Calculated properties

With vdW-DF, we obtain for the (0001) face of CoNi₂ intermetallic [P3̄m1, #164] (12.0 Å thick) (remark: doubtful: it includes the strain energy of another functional's geometry) a surface formation energy of 1.87 J m-2.

With HSE06@PBE, we obtain for the (100) face of indium gallium aluminum nitride (InGaAl₂N₄) [I4̄, #82] (4.6 Å thick) a computed direct gap E_g,dir of 1.453 eV.

Calculations on Fe₆As₂P [P6̄, #174] with PBE yield a computed E_g of 0.00 eV.

With PBEsol, we obtain for Cu substituting for Co in CoPtO₂ delafossite (doped with 25% copper) a near-Fermi-level density of states (DOS, window half-width ≈ 0.4 eV) of 0.443 states/eV per atom, a degree of spin polarisation around E_F of -17.42 % and a largest on-site spin moment of 0.631 Bohr magnetons.

With PBE+D3(BJ), we obtain for a two-dimensional crystal of GaInSSe [P3m1, #156] (2L) a cleavage energy E_cl of 0.31 J m-2.

With PBEsol, we obtain for a neutral interstitial O atom in rutile NiF₂ (calculated in a cell of 24 atoms) a total spin magnetic moment of the cell of 0.000 Bohr magnetons and a largest on-site spin moment of 1.601 Bohr magnetons.

Calculations on cesium lithium indium chloride (Cs₂LiInCl₆) [R3̄m, #166] with r²SCAN yield a lattice parameter along the a axis of 7.336 angstrom, a cell length c of 36.29 angstrom, a volumetric mass density of 3.536 g/cc, a ⟨d_NN⟩ of 2.762 angstrom and an average bond length from Cs to its 12 closest atoms of 3.696 angstrom. As measured, Cs2LiInCl6 (R-3m) has a = 7.318, c = 36.24 Å (diffraction).

Calculations on a two-dimensional crystal of W₃Te₂S₄ with PBEsol yield an ionization energy of 5.11 eV.

Calculations on the (001) surface of Al2Si2O7 [C2/c] (8.8 Å film) with PBEsol yield an electron affinity of 2.21 eV.

Calculations on the (11-20) surface of Ga3As2Sb [P3m1] (8.2 Å film) with MACE-MPA-0 (machine-learned potential) yield a surface formation energy of 0.46 J m-2.

With LDA, we obtain for lead cadmium telluride (PbCdTe₂) [R3̄m, #166] (remark: doubtful: it includes the strain energy of another functional's geometry) an enthalpy of formation of -0.31 eV atom⁻¹.

With PBE, we obtain for Sb substituting for Pt in potassium platinum chloride (K₂PtCl₄) [P4/mmm, #123] (doped with 25% antimony) a lattice parameter along the a axis of 7.293 angstrom, a cell length c of 4.130 angstrom, an average bond length at the dopant site (4 nearest neighbors) of 2.644 angstrom and a volumetric strain based on volume per atom of 1.736 %.